DFT results

Li$_{24}$CoNb$_7$O$_{28}$ (P1) | r2SCAN meta-GGA | calculated VBM–CBM gap 0.62 eV
TiSn2O4 (P42/mbc) | DD-r2SCANH with spin-orbit coupling | calculated VBM–CBM gap 2.31 eV; vs measured: optical gap 1.5 eV (roughly, the onset of the photovoltage, at an unstated temperature, by surface photovoltage spectroscopy, on a powder)